Calculated properties

According to r²SCAN+rVV10, RuBiAgO4 (space group No. 62) has a volume per atom of 12.9 Å³/atom. According to r²SCAN+rVV10, ScAuMgSiS4 (space group No. 2) has a volume per atom of 20.3 Å³/atom. According to r²SCAN+rVV10, YBiHfO5 (space group P212121) has a volume per atom of 14.1 Å³/atom. According to r2SCAN, Bi2SnAgRb (space group No. 156) has a volume per atom of 35.5 Å³/atom. According to r²SCAN+U, NiTeO4 (space group No. 14) has a volume per atom of 11.0 Å³/atom. According to r²SCAN+U, V2RuO6 (space group No. 58) has a volume per atom of 10.1 Å³/atom. According to r2SCAN, Nb2RuO5 (space group No. 2) has a volume per atom of 14.0 Å³/atom. At the r2SCAN level, AlScCO (space group No. 166) shows a volume per atom of 11.6 Å³/atom. Measurements on it find a volume of 11.55 Å³/atom (293 K, diffraction). According to r²SCAN+rVV10, Fe2Ni2PdAs4 (space group P21/m) has a volume per atom of 14.5 Å³/atom. At the r2SCAN level, Ta3N2 (space group No. 167) shows a volume per atom of 12.3 Å³/atom. At the r²SCAN+rVV10 level, ScC3Bi4 (space group No. 156) shows a volume per atom of 23.4 Å³/atom. At the r2SCAN level, Zn4CdO5 (space group No. 36) shows a volume per atom of 12.6 Å³/atom. According to r2SCAN, CrFeMnLaN4 (space group No. 1) has a volume per atom of 12.2 Å³/atom. According to r2SCAN, Sr2NaAsI2 (space group No. 164) has a volume per atom of 35.4 Å³/atom. According to r²SCAN+rVV10, SmAlSF4 (space group P21/c) has a volume per atom of 14.9 Å³/atom. According to r²SCAN+rVV10, GaAg (space group No. 221) (spin polarization neglected) has a volume per atom of 17.0 Å³/atom. In the lab, GaAg (Pm-3m) shows a volume of 15.94 Å³/atom (diffraction). According to r²SCAN+U, TiGaSc2O6 (space group No. 57) has a volume per atom of 10.8 Å³/atom. According to r2SCAN, Cr4ScLuSi4 (space group No. 11) has a volume per atom of 15.2 Å³/atom. At the r2SCAN level, PtMg3La3Ge2 (space group No. 189) shows a volume per atom of 24.4 Å³/atom. According to rev-vdW-DF2, Ga2ScNiS5 (space group No. 156) has a volume per atom of 19.9 Å³/atom. According to r²SCAN+rVV10, InNaTe2 (space group No. 122) has a volume per atom of 37.2 Å³/atom. Experiment gives InNaTe2 (I4/mcm) a volume of 31.53 Å³/atom (diffraction). At the r²SCANh level, Y3ThH6 (space group R-3m) shows a volume per atom of 14.1 Å³/atom. At the r²SCAN+rVV10 level, BiCl (space group P-3m1) shows a volume per atom of 33.3 Å³/atom. At the r2SCAN level, RhMn2Ti (space group No. 123) shows a volume per atom of 14.4 Å³/atom.